DFT results

zinc-blende mercury selenide (space group F-43m)
functional: MACE-MPA-0 (machine-learned potential)
remark: without LO-TO splitting
highest zone-center phonon: 104 cm⁻¹
expt.: highest zone-centre phonon 132 cm⁻¹ (far-infrared reflectivity)

Ag3ScY2 (space group P4/mmm)
functional: r2SCAN
phonon-limited resistivity at 300 K: 21.1 μΩ cm

Al2Zn4Cd (space group C2/m)
functional: PET-OMAD-S (machine-learned potential)
remark: without LO-TO splitting
highest zone-center phonon: 381 cm⁻¹

TlPF6 (space group R-3m)
functional: MGGAC
theoretical band gap: 6.50 eV

AgTi2Zr (space group P4/mmm)
functional: PET-OMAD-S (machine-learned potential)
shear modulus (Hill average): 31.51 GPa
Young's modulus (Hill average): 85.49 GPa
elastic constant C11: 137.4 GPa
elastic constant C12: 58.63 GPa
elastic constant C13: 97.67 GPa
elastic constant C33: 122.6 GPa

BiAl2Ti8Sb (space group P-1)
functional: PET-OMAD-S (machine-learned potential)
shear modulus (Hill average): 64.65 GPa
Young's modulus (Hill average): 162.4 GPa
highest zone-centre vibration of the computed cell: 310.2 cm⁻¹
energy of mixing from Ti4AlSb and Ti4AlBi in the C2/m structure: 0.416 meV/atom
Poisson's ratio (Hill average): 0.256
longitudinal speed of sound in a polycrystal: 5.662 km/s

Pd7Cu (space group Fm-3m)
functional: GFN1-xTB (tight binding)
shear modulus (Hill average): 22.16 GPa
Young's modulus (Hill average): 63.12 GPa
elastic constant C11: 156.4 GPa
elastic constant C12: 128.8 GPa
elastic constant C44: 30.47 GPa
Poisson's ratio (Hill average): 0.424

TiIn2CaO6 (space group R3), pressure: 3 GPa
functional: r2SCAN
change in volume: -1.772 %